[evGW0@PBEsol] pyrochlore Ta2Ca2O7, Zn(Ca) defect, 1 in 8: calculated maximum bandgap in the neighbourhood of the Fermi energy = 4.929 eV, calculated E_gap (HOMO-LUMO) = 4.929 eV
[hybrid DFT (HSE06)] MgCd5STe5 in P3m1, Bi substituting for S, 1 in 4 (remark: doubtful): calculated maximum bandgap in the neighbourhood of the Fermi energy = 0.603 eV
[DD-r2SCANH] HfGeSi2O8 in Cmm2, N(O) defect (next to 1 Ge, 1 Hf and 1 Si), 1 in 16: calculated maximum bandgap in the neighbourhood of the Fermi energy = 4.080 eV, calculated E_gap (HOMO-LUMO) = 4.080 eV, net spin magnetic moment per cell = 1 μB, highest spin moment of any atom = 0.691 μB
[mTASK] Cd2Zn5S5Se2 in R3m: calculated maximum bandgap in the neighbourhood of the Fermi energy = 3.111 eV, calculated E_gap (HOMO-LUMO) = 3.111 eV
[DFT-PBEsol] TcCl3 in R-3m, Se(Cl) defect (site 2 of 3), 1 in 18: calculated maximum bandgap in the neighbourhood of the Fermi energy = 0.273 eV, calculated E_gap (HOMO-LUMO) = 0.065 eV
[hybrid DFT (HSE06)] FrAt in Pm-3m: calculated maximum bandgap in the neighbourhood of the Fermi energy = 3.429 eV, calculated E_gap (HOMO-LUMO) = 3.429 eV
[DD-r2SCANH] NaICl2 in R-3m, v(Cl)^× defect, 28-atom cell (remark: doubtful: the run may have ended in a false, metastable or unconverged electronic or spin state): calculated maximum bandgap in the neighbourhood of the Fermi energy = 2.544 eV, calculated E_gap (HOMO-LUMO) = 2.544 eV, net spin magnetic moment per cell = 1 μB, highest spin moment of any atom = 0.572 μB
[DFT (LDA)] ilmenite TiNiO3 in R-3, Mo(Ti) defect, 7.14% Mo (remark: not the ground state; doubtful): calculated maximum bandgap in the neighbourhood of the Fermi energy = 0.277 eV, calculated E_gap (HOMO-LUMO) = 0.139 eV
[hybrid DFT (HSE06)] Zn3BeS2Se2 in Cmm2, v(Be)^× defect, 32-atom cell: calculated maximum bandgap in the neighbourhood of the Fermi energy = 3.114 eV, calculated E_gap (HOMO-LUMO) = 0.000 eV
[DFT (r2SCAN)] Al2Fe3Si3 in P-1: calculated maximum bandgap in the neighbourhood of the Fermi energy = 0.411 eV, calculated E_gap (HOMO-LUMO) = 0.411 eV; vs lab value: band gap = 0.18 eV (polycrystal, Arrhenius plot of resistivity)
[TPSSh] PbNaCsF6 in P312: calculated maximum bandgap in the neighbourhood of the Fermi energy = 5.193 eV, calculated E_gap (HOMO-LUMO) = 5.193 eV
[HSE12] Ga3In3SSe5, free-standing 2D crystal: calculated maximum bandgap in the neighbourhood of the Fermi energy = 2.651 eV, calculated E_gap (HOMO-LUMO) = 2.651 eV
[HSE12s] BiSbSeTe2, Br substituting for Te (next to 3 Bi) in a sheet, 12.5% Br: calculated maximum bandgap in the neighbourhood of the Fermi energy = 0.808 eV, calculated E_gap (HOMO-LUMO) = 0.000 eV
[optB88-vdW] M'-TaYO4: calculated maximum bandgap in the neighbourhood of the Fermi energy = 4.140 eV, calculated E_gap (HOMO-LUMO) = 4.140 eV; vs lab value: optical gap = 5.1 eV (at an unstated temperature, from absorption and luminescence, on a powder)
[BLYP] CaScAuTe3 in P21/m, Pb substituting for Sc, 1 in 4: calculated maximum bandgap in the neighbourhood of the Fermi energy = 0.307 eV, calculated E_gap (HOMO-LUMO) = 0.000 eV
[DFT (LDA)] SnGeO3 in P2_1/c: calculated maximum bandgap in the neighbourhood of the Fermi energy = 1.735 eV, calculated E_gap (HOMO-LUMO) = 1.735 eV
[DFT (r2SCAN)] Pb7S3Se2Te2 in P1, P(Se) defect (site 1 of 2), 1 in 4: calculated maximum bandgap in the neighbourhood of the Fermi energy = 0.506 eV, calculated E_gap (HOMO-LUMO) = 0.000 eV
[hybrid DFT (HSE06)] TiLu2O5 in C2/c, v(O)^× defect (site 2 of 3), 32-atom cell: calculated maximum bandgap in the neighbourhood of the Fermi energy = 3.376 eV, calculated E_gap (HOMO-LUMO) = 1.311 eV
[DFT (r2SCAN)] Pb5S2SeTe2 in C2, Br(S) defect (site 1 of 2), 1 in 6: calculated maximum bandgap in the neighbourhood of the Fermi energy = 0.641 eV, calculated E_gap (HOMO-LUMO) = 0.000 eV
[hybrid DFT (HSE06)] TiZr3O8 in P-43m: calculated maximum bandgap in the neighbourhood of the Fermi energy = 5.168 eV, calculated E_gap (HOMO-LUMO) = 5.168 eV
[DFT-PBEsol] CuKS in P6_3/mmc, Cu(i)^× defect, 24-atom cell: calculated maximum bandgap in the neighbourhood of the Fermi energy = 0.603 eV, calculated E_gap (HOMO-LUMO) = 0.000 eV
[HISS] HgTi2Cl4 in P-1 (remark: doubtful): calculated maximum bandgap in the neighbourhood of the Fermi energy = 0.547 eV, calculated E_gap (HOMO-LUMO) = 0.547 eV
[rVV10] Ge3As2P in C2/m, Li(i)^× defect, 36-atom cell: calculated maximum bandgap in the neighbourhood of the Fermi energy = 0.217 eV, calculated E_gap (HOMO-LUMO) = 0.000 eV
[GW (G₀W₀@r2SCAN)] H2InAsO5 in P-1: calculated maximum bandgap in the neighbourhood of the Fermi energy = 4.981 eV, calculated E_gap (HOMO-LUMO) = 4.981 eV